Crystal, Space group, System, Theory, Remark, Result, lab value
B2 CoHf, Pm-3m, -, GGA-PBE, not the ground state, spin polarization near the Fermi level 10.77 %, -
Y2TaNbO8, C2, -, r²SCAN, -, hole conductivity effective mass (directional harmonic mean) 1.825 m₀, -
SnZrSr2O6, P4/m, -, GGA-PBEsol, -, volume per atom 13.6 Å3/atom, -
ordered SnSe0.5Te0.5, Amm2, -, PBE0, -, computed band-gap energy 0.90 eV, -
calcium iodide (CaI2), -, freestanding sheet, r2SCAN+D3(BJ), -, conduction band minimum below the vacuum level 2.68 eV, -
PdCo3Fe4, P4/mmm, -, GGA-PBE, -, computed band-gap energy 0.00 eV, -
GeSi3O8, C2, +0.8% uniaxial strain along [010], HSE06@PBE, -, computed lowest direct band-gap energy E_dir 6.822 eV, -
Y2ScGaN4, R-3m, -, GGA-PBEsol, -, volume per atom 12.4 Å3/atom, -
ordered Ga0.75In0.125Al0.125N, P-42m, -0.5% equibiaxial strain in (001), GGA-PBEsol, -, relative change in the (001) interplanar spacing 0.567 %, -
PtPdSi, P-62m, -, PET-OMat-S (machine-learned potential), -, min. optical phonon freq. at Γ (imag. as negative) 42.61 cm⁻¹, -
KScHf2O6, Amm2, -, GGA-PBE, -, D_calc 6.370 g cm⁻³; average distance from each atom to its closest neighbor 2.095 Å; a-axis length 8.200 Å; unit cell dimension b 5.704 Å; lattice parameter c 5.986 Å; average Hf-site bond length (6 nearest neighbors) 2.088 Å, -
BiLiSe2, R-3m, -, r²SCAN, -, effective mass of electrons 0.21 m₀, -
Ti7IrSi8, Pm, -0.5% biaxial strain in the (001) plane, GGA-PBEsol, -, mean density of states in a window of roughly ±0.4 eV centred on E_F 0.493 states/eV per atom; energy difference ΔE with respect to the unstrained lattice 0.689 meV per atom; average in-plane stress (σ_xx + σ_yy)/2 (tensile > 0) -1.356 GPa, -
In3Ga2AlSb6, P3m1, -, PET-MAD-S 1.6 (machine-learned potential), -, min. optical phonon freq. at Γ (imag. as negative) 25.76 cm⁻¹, -
Ga6P4SbAs, Cm, -, GGA-PBEsol, without LO-TO splitting, ω_max(Γ) 372 cm⁻¹, -
GaMoAs, I4mm, +0.8% equibiaxial strain in (110), PW91, -, mean density of states in a window of roughly ±0.2 eV centred on E_F 0.226 states/eV per atom; average v_F 3.579 10⁵ m/s, -
AuHf2, I4/mmm, -, SevenNet-l3i5 (machine-learned potential), -, formation energy -0.45 eV per atom, -
ordered Ba0.5Sr0.5ZrO3, P-6m2, -, GGA-PBEsol, -, D_calc 5.220 g cm⁻³; average distance from each atom to its closest neighbor 2.255 Å; a-axis length 5.784 Å; lattice parameter c 5.527 Å; average O-site bond length (2 nearest neighbors) 2.096 Å, -
Nb7TiN8, Pmmm, -, MACE-MPA-0 (machine-learned potential), -, volume per atom 10.8 Å3/atom, -
ordered Mg0.5Zn0.5O, P3m1, uniaxial strain ε = -0.8% along [0001], PBE+D3, -, effective mass of electrons 0.26 m₀, -
Co4YCeSi4, C2/m, -1% equibiaxial strain in (001), GGA-PBE, -, energy difference ΔE with respect to the unstrained lattice 2.745 meV per atom; average in-plane stress (σ_xx + σ_yy)/2 (tensile > 0) -2.941 GPa, -
ordered Ge0.2Si0.8, R3m, -, GFN1-xTB (tight binding), doubtful: the gap is so narrow that the bands may be inverted, effective mass of electrons 0.31 m₀, -
AlNaCs2H6, Fm-3m, -, GGA-PBEsol, -, formation energy -0.30 eV per atom, -
GeWO5, Pm, at 12 gigapascals, GGA-PBE, -, mean density of states in a window of roughly ±0.2 eV centred on E_F 0.124 states/eV per atom, -
trigonal Te, P3121, +1.6% biaxial strain in the (0001) plane, PBE+D3, without LO-TO splitting, ω_max(Γ) 127 cm⁻¹, unstrained Te (P3221): highest zone-centre phonon 141 cm⁻¹ (Raman at room temperature)
ReHf2WS5Se3, Pm, -, r²SCAN, -, computed band-gap energy 0.00 eV, -
ordered SrHf0.5Zr0.5O3, P4/mmm, -, PW91, -, computed band-gap energy 3.50 eV, -
anatase-type zirconia, -, -, GGA-PBEsol, -, volume per atom 14.3 Å3/atom, ZrO2 (P21/c): volume 11.74 Å³/atom (diffraction)
RbSr2AsBr2, P-6m2, -, GGA-PBEsol, -, min. optical phonon freq. at Γ (imag. as negative) 40.14 cm⁻¹, -
ordered Ba0.5Ca0.5ZrO3, I-42m, -, GGA-PBEsol, doubtful: it includes the strain energy of another functional's geometry, formation energy -3.36 eV per atom, -
β′-RuNb, -, applied [110]–[001] shear of +1.2%, r²SCAN, -, mean density of states in a window of roughly ±0.2 eV centred on E_F 1.134 states/eV per atom; average v_F 4.697 10⁵ m/s; energy difference ΔE with respect to the unstrained lattice 0.362 meV per atom; shear stress σ_s 0.588 GPa, -
SnPbSb2, R3m, -, PBE+D3(BJ), -, volume per atom 40.1 Å3/atom, -